Compound & Space group & System & Method & Average volume per atom [Å³/atom] & experiment \\
\hline
Hf₄SbC₂As & P-6m2, hexagonal & - & DFT-r2SCAN & 16.6 & - \\
intermetallic ZrAgAl & P-6m2, hexagonal & +1.5% uniaxial strain along [0001] & DFT-r2SCAN & 18.8 & - \\
Ti2AgCuAl2 & P-6m2 & - & DFT-HSE06 & 15.6 & - \\
chalcopyrite InCuTe₂ & - & - & DFT-PBEsol & 29.6 & volume 29.33 Å³/atom (diffraction) \\
RhIrNi2Al4 & Pmm2 & - & MACE-MPA-0 (machine-learned potential) & 12.9 & - \\
GaCa₂SbO₆ & C2/m, monoclinic & - & Hartree-Fock+SOC & 11.4 & - \\
indium gallium antimonide (InGa₄Sb₅) & I-4m2, tetragonal & - & DFT-HSE06 & 30.1 & - \\
nickel indium telluride (Ni₃In₂Te₂) & R-3m, rhombohedral & - & DFT-r2SCAN & 19.2 & - \\
intermetallic Ta₂Co & I4/mcm, tetragonal & -1% biaxial strain in the (110) plane & PET-OMAD-S (machine-learned potential) & 14.9 & unstrained Ta2Co (I4/mcm): volume 15.49 Å³/atom (diffraction) \\
ruthenium germanide (Ru₂Ge) & Immm, orthorhombic & - & PET-MAD-S 1.6 (machine-learned potential) & 14.3 & - \\
HfZrMoIr & F-43m & - & PET-OMat-S (machine-learned potential) & 17.8 & - \\
intermetallic Rh₅Pd & P4/mmm, tetragonal & - & DFT-r2SCAN & 13.9 & - \\
cesium lanthanum selenide (CsLaSe₂) & P-3m1, trigonal & - & DFT (LDA) & 34.1 & - \\
AlB2-type CaSi₂ & - & - & BLYP & 21.8 & CaSi2 (P-3m1): volume 22.25 Å³/atom (diffraction) \\
lanthanum silver silicide (LaAg₃Si) & I4mm, tetragonal & - & BEEF-vdW & 22.2 & - \\
intermetallic Fe₇Ni & Im-3m, cubic & - & DFT-HSE06 & 12.1 & - \\
Al₄GaBAs₆ & Cm, monoclinic & - & PET-OMat-S+D3(BJ) (machine-learned potential) & 21.2 & - \\
TiPd3Zn2 & P4/mmm & - & SevenNet-l3i5 (machine-learned potential) & 15.0 & - \\
niobium vanadium boride (NbVB₂) & Amm2, orthorhombic & - & DFT-r2SCAN & 10.3 & - \\
lithium barium tin oxide (Li₂BaSnO₄) & I-42m, tetragonal & - & MACE-MPA-0 (machine-learned potential) & 14.5 & - \\
Ga4AlN5 & I-4m2 & at 2 GPa & GFN1-xTB (tight binding) & 12.5 & - \\
intermetallic TaNb₂Au₆ & R-3m, rhombohedral & - & PET-MAD-S 1.6 (machine-learned potential) & 17.2 & - \\
hafnium zirconium vanadium germanide (HfZr₃V₄Ge₄) & I4mm, tetragonal & - & vdW-DF2 & 17.9 & - \\
indium nickel telluride (In₂Ni₂Te) & P-6m2, hexagonal & - & DFT (LDA) & 19.0 & - \\